DFT results

At the PBE level, Ge2SiN4 in P21/m (-3% biaxial strain in the (001) plane) (remark: doubtful) shows a hole mass (harmonic mean over directions) of 5.243 m_e and an energy relative to the unstrained cell of 26.58 meV/atom. According to PBEsol, NaAgCl2 in P4/mmm (+2.4% biaxial strain in the (110) plane, other dimensions held) has a lowest optical phonon at the zone centre (negative if imaginary) of 47.47 cm⁻¹, a mean electronic relative permittivity of 3.899 and a long-wavelength refractive index (mean over directions) of 1.974. At the HSE06@PBE level, orthorhombic perovskite KNbO₃ shows a computed band gap of 3.81 eV. According to GFN1-xTB (tight binding), SnGeSi4N8 in Pm has a hole mass (harmonic mean over directions) of 2.432 m_e. At the SevenNet-l3i5 (machine-learned potential) level, CIn₂O in P6̄m2 (remark: without LO-TO splitting) shows a top optical phonon of 484 cm-1. According to r2SCAN+rVV10, ordered Sb₂Se₀.₅Te₂.₅ in R3̄m (remark: doubtful: the gap is so narrow that the bands may be crossed or inverted) has a computed smallest direct gap of 0.059 eV. At the r²SCAN level, F₉K₅Mn in Pmc2₁ shows a net moment of 0.20 μB/atom. According to PBE, perovskite O₃ScY (+4.5% biaxial strain in the (001) plane) has a mean electron mass of 1.27 m_e. According to PBE, OS₃Tl₂Y₂ in Pm (-1% biaxial strain in the (001) plane) has a volume of 24.9 Å³/atom. In experiments on BP (F-43m), the smallest direct gap is 4.25 eV (film, photo- and electroreflectance). At the GFN1-xTB (tight binding) level, cubic BP (-0.5% uniaxial strain along [111]) shows a computed smallest direct gap of 3.143 eV. According to RPBE+D3, BF₂Hg₂O₃Rb in R32 has a mean electron mass of 0.55 m_e. At the rSCAN level, Sr2HfNbO6 in P4/mmm shows a volume of 13.6 Å³/atom.